Computed values

- SrZn2AsSb (space group P3m1, #156): revPBE computed bandgap 0.00 eV
- ordered Sb2S1.5Te1.5 (010) surface (space group C2/m, #12), 4.1-Å-thick slab: GGA-PBE electron affinity (EA) 3.62 eV
- MgS (magnesium sulfide), (001) slab, ~10 Å thick, outermost Mg replaced by Ca: GGA-PBEsol electron affinity (EA) 2.06 eV
- wurtzite CuCl (space group P63mc), (11-20) surface, 7.4 Å film: LDA electron affinity (EA) 4.12 eV
- FeAl (iron monoaluminide), (110) slab, ~8 Å thick, outermost Al replaced by V: LDA (remark: doubtful) electronic density of states near the Fermi level (within about 0.2 eV) 0.880 states/eV per atom, spin polarization ratio near the Fermi energy -10.94 %, largest atomic spin magnetic moment 1.519 Bohr magnetons
- ScIn3O6 (space group R3), Ga substituting for In (site 1 of 3), 1 in 9: GGA-PBE cell parameter a 5.479 angstrom, cell parameter along the c axis 14.62 angstrom, ⟨dNN⟩ (dopant site, 6-fold coordination) 2.078 angstrom, relative change in volume per atom -2.231 %
- rock-salt cerium monosulfide: MACE-MPA-0 (machine-learned potential) mean atomic volume 23.1 Å³/atom; vs expt.: volume = 24.11 Å³/atom (diffraction)
- ScNb3Re2 (space group Cm), Zr substituting for Sc, 1 in 6: PET-OMat-S (machine-learned potential) substitutional energy -0.19 eV